DFT results

Within DFT-HSE06, orthorhombic Ir2Co3PtAl2 [#47] ((001) in-plane biaxial strain of -0.5%) is found to have a DOS near E_F (about ±0.2 eV) of 0.252 states/eV per atom, a DOS spin polarization near E_F of -24.59 % and a maximum local spin moment of 2.147 μB. trigonal SrTaSbO6 [#149] was studied in BLYP, where its hole effective mass m_h* harmonically averaged over directions equals 4.015 m₀. Within DFT-r2SCAN, orthorhombic PdAgCuSe4 [#74] (remark: doubtful: two programs disagree under PBEsol) is found to have an enthalpy of formation of -0.16 eV per atom. Y3Co7Au2 [R-3m] was studied in DFT-r2SCAN, where its atomic volume equals 15.9 Å³/atom. Within DFT-HSE06, 4H-SiC [P63mc] (+3.6% shear strain between [1-100] and [0001]) is found to have a calculated energy band gap of 2.97 eV. As measured, unstrained SiC (4H polytype, P63mc) has a band gap of 3.26 eV. monoclinic Se2S [#4] (external pressure of 4 GPa) was studied in MN15-L, where its electron effective mass m* equals 0.61 m₀. monoclinic IrCu4Al5 [#12] was studied in HISS, where its calculated energy band gap equals 0.00 eV. orthorhombic AuCu3 [#25] was studied in DFT-PBEsol, where its DOS near E_F (about ±0.2 eV) equals 0.294 states/eV per atom and its Fermi velocity averaged over the Fermi surface equals 9.326 10⁵ m/s. Within DFT-PBEsol, monoclinic ordered Pb2SnS1.5Se1.5 [#8] is found to have a calculated E_g^dir of 0.175 eV. Within HSE06+D3, orthorhombic C5H3I2N [#42] (+1.5% [100] uniaxial strain, lateral dimensions fixed) is found to have a calculated energy band gap of 4.19 eV. Within rev-vdW-DF2, rhombohedral N [#167] (+3.6% [1-100]/[11-20] shear strain) is found to have a calculated E_g^dir of 7.082 eV. As measured, N2 (Pa-3) has an optical gap of 8.5 eV (film, 6 K, VUV absorption). Within DFT-HSE06, tetragonal Mn2CoGe [#123] ((001) in-plane biaxial strain of +3%) (remark: doubtful: it relaxed to a cell whose proportions differ from the given one's by over 8%) is found to have a calculated energy band gap of 0.00 eV.